crystal; symmetry; case; method; remark; result; measured
TiMoS2Se2; P3m1; +4.5% biaxial strain in the (0001) plane; DFT-LDA; doubtful; DOS within ~0.2 eV of EF 0.300 states/eV per atom; -
Cs₂CoAsI; Ima2; -; r2SCAN+rVV10; -; DOS within ~0.2 eV of EF 0.556 states/eV per atom; -
CaCu5-type LaCo5; P6/mmm; -1% uniaxial strain along [1-100]; GGA-PBEsol; -; "DOS within ~0.2 eV of EF 1.572 states/eV per atom; spin polarization around the Fermi energy -79.61 %; highest spin moment of any atom 1.446 Bohr magnetons; E_strain 0.310 meV per atom; σ_uniaxial (tensile > 0) -0.880 GPa"; unstrained LaCo5 (P6/mmm): ordered moment = 1.76 μB (for Co, 293 K, time-of-flight neutron powder diffraction)
Mg₂AgCd; Fm3̄m; under 8 GPa; GGA-PBEsol; -; "DOS within ~0.2 eV of EF 0.247 states/eV per atom; mean magnitude of the group velocity on the Fermi surface 13.22 10⁵ m/s"; -
ordered IrAuGa₁.₅Al₁.₅; Pm; under uniaxial strain of -0.8% in the [001] direction; GGA-PBE; -; DOS within ~0.2 eV of EF 0.208 states/eV per atom; -
Cs₂AuO₄; I4/mmm; using the Cs₂AuF₄ cell parameters; GGA-PBE; -; DOS within ~0.2 eV of EF 2.327 states/eV per atom; -
RuPdZnPb; P4mm; (001) in-plane biaxial strain of -1.6%; GGA-PBEsol; -; "DOS within ~0.2 eV of EF 0.501 states/eV per atom; mean magnitude of the group velocity on the Fermi surface 4.396 10⁵ m/s; E_strain 5.335 meV per atom; average in-plane stress (tensile positive) -2.994 GPa"; -
B2 TiRu; Pm3̄m; under 2 GPa; GGA-PBEsol; -; "DOS within ~0.2 eV of EF 0.263 states/eV per atom; mean magnitude of the group velocity on the Fermi surface 6.976 10⁵ m/s; m.p. 2567 K"; TiRu (B2, Pm-3m) at ambient pressure: melting point = 2130 °C (congruent, approximate)
ZnAl₂CGe; P3m1; under 16 GPa; rSCAN; -; DOS within ~0.2 eV of EF 0.298 states/eV per atom; -
EuCo₂As₂; I4/mmm; -; PW91; doubtful; "DOS within ~0.2 eV of EF 0.928 states/eV per atom; spin polarization around the Fermi energy 42.43 %"; -
Nd₂CuO₄; I4/mmm; -; GGA-PBEsol; -; "DOS within ~0.2 eV of EF 1.686 states/eV per atom; spin polarization around the Fermi energy 95.46 %; highest spin moment of any atom 2.750 Bohr magnetons"; ordered moment = 1.3 μB (for Nd, 0.4 K, neutron diffraction)
TaNb₂N₃; Immm; -; optB88-vdW; -; DOS within ~0.2 eV of EF 0.468 states/eV per atom; -
Ti3NbB4; Pm; -1.2% biaxial strain in the (010) plane; r2SCAN meta-GGA; -; DOS within ~0.2 eV of EF 0.419 states/eV per atom; -
Cu₆InBi; Pmm2; -; GGA-PBE; -; DOS within ~0.2 eV of EF 0.281 states/eV per atom; -
MnSnNAs; P3m1; -; RPBE; -; "DOS within ~0.2 eV of EF 0.327 states/eV per atom; mean magnitude of the group velocity on the Fermi surface 3.489 10⁵ m/s; spin polarization around the Fermi energy -5.86 %; highest spin moment of any atom 3.040 Bohr magnetons"; -
TaNi₃Cu₃Ga; Pmmm; -; PBE+SOC; -; DOS within ~0.2 eV of EF 0.964 states/eV per atom; -